With SevenNet-0 (machine-learned potential), we obtain for hexagonal UPdAl (P-62m, No. 189) a volume of 19.5 A^3/atom.
With MACE-MPA-0 (machine-learned potential), we obtain for Mo2RuNiSi2 (F-43m) a volume of 15.6 A^3/atom.
With DFT (PBEsol), we obtain for orthorhombic Nb2CoIr (Pmn21, No. 31) a volume of 14.9 A^3/atom.
With PET-OMat-S (machine-learned potential), we obtain for orthorhombic RuWO5 (Amm2, No. 38) (+1.5% biaxial strain in the (100) plane) a volume of 13.8 A^3/atom.
With r2SCAN meta-GGA, we obtain for tetragonal Ta2Co (I4/mcm, No. 140) (-1.5% uniaxial strain along [110]) a volume of 15.3 A^3/atom. Experimentally, unstrained Ta2Co (I4/mcm) has a volume of 15.49 Å³/atom (diffraction).
Calculations on tetragonal Ta3PdPt2 (P4/mmm, No. 123) with MACE-MPA-0 (machine-learned potential) yield a volume of 16.3 A^3/atom.
Calculations on orthorhombic ZrPdSi (Pnma, No. 62) (+1.5% biaxial strain in the (001) plane) with r2SCAN meta-GGA yield a volume of 16.7 A^3/atom.
With MACE-MPA-0 (machine-learned potential), we obtain for rhombohedral CuMoF6 (R-3, No. 148) a volume of 15.1 A^3/atom.
With PET-OMat-S (machine-learned potential), we obtain for RuSi (P63/mmc) a volume of 14.3 A^3/atom.
With DFT (PBEsol), we obtain for hexagonal Sr2PtCu (P63/mmc, No. 194) (+3% biaxial strain in the (0001) plane) a volume of 32.3 A^3/atom.
With HSE12s, we obtain for A15 niobium-tin (-3% biaxial strain in the (110) plane) a volume of 17.9 A^3/atom. As measured, unstrained Nb3Sn (Pm-3n) has a volume of 18.42 Å³/atom (diffraction).
Calculations on Ta5C3P2 (R-3m) (-1.5% uniaxial strain along [0001]) with r2SCAN meta-GGA yield a volume of 12.8 A^3/atom.